GGA-PBEsol run on w-boron nitride, uniaxially strained by +3% along [11-20] (remark: without LO-TO splitting) finished: highest zone-center phonon frequency = 1104 cm⁻¹ [measured: unstrained BN (hexagonal, P63/mmc): highest zone-centre phonon 1370 cm⁻¹ (Lorentz oscillator parameters from literature infrared data)]
PET-OMat-S (machine-learned potential) run on AlAs3GaIn in P3m1, No. 156 (remark: without LO-TO splitting) finished: highest zone-center phonon frequency = 345 cm⁻¹
PET-OMat-S (machine-learned potential) run on Cd3BeSe4 in Cmmm (remark: without LO-TO splitting) finished: highest zone-center phonon frequency = 567 cm⁻¹
GGA-PBE run on HfMoSi in F-43m, No. 216 (remark: without LO-TO splitting) finished: highest zone-center phonon frequency = 232 cm⁻¹